Within PET-MAD-S 1.6+D3(BJ) (machine-learned potential), Sb2S3 in R-3m is found to have a volume of 24.0 Å³ per atom. Measurements on Sb2S3 (Pnma) find a volume of 24.37 Å³/atom (diffraction).

Within PBE, MgSnO3 (magnesium metastannate) in R32, no. 155 is found to have a volume of 11.7 Å³ per atom.

Within r²SCAN, rock-salt zinc monoxide is found to have a volume of 9.7 Å³ per atom. In experiments on ZnO (P63mc), the volume is 11.90 Å³/atom (293 K, diffraction).

Within r²SCAN, HfO10Sc4Zr in Amm2, no. 38 is found to have a volume of 13.5 Å³ per atom.

YTaO4 (yttrium orthotantalate) in P21/c, no. 14 was studied in MACE-MPA-0 (machine-learned potential), where its volume equals 13.5 Å³ per atom. When YTaO4 (P2/c) is measured, the volume is 12.25 Å³/atom (diffraction).

SmTe in P63/mmc was studied in MACE-MPA-0 (machine-learned potential) (remark: doubtful: it relaxed to a cell whose proportions differ from the given one's by over 8%), where its volume equals 31.5 Å³ per atom.

Within MACE-MPA-0 (machine-learned potential), RhSn in P213, no. 198 is found to have a volume of 17.4 Å³ per atom. In experiments on it, the volume is 16.92 Å³/atom (diffraction).

Within MACE-MPA-0 (machine-learned potential), BiIO2Sr in Cmcm, no. 63 is found to have a volume of 24.2 Å³ per atom. As measured, BiIO2Sr (Cmcm) has a volume of 22.80 Å³/atom (diffraction).

O2PbSn in P4mm, no. 99 was studied in PET-OMat-S+D3(BJ) (machine-learned potential), where its volume equals 18.4 Å³ per atom.

Within PET-OMat-S (machine-learned potential), MgO (magnesium monoxide) is found to have a volume of 9.6 Å³ per atom. When it is measured, the volume is 9.35 Å³/atom (300 K, diffraction).

Within PET-OMat-S (machine-learned potential), Si5Sn in Imm2, no. 44 is found to have a volume of 22.5 Å³ per atom.

RuPt4 in Immm was studied in PET-OMat-S (machine-learned potential), where its volume equals 15.2 Å³ per atom.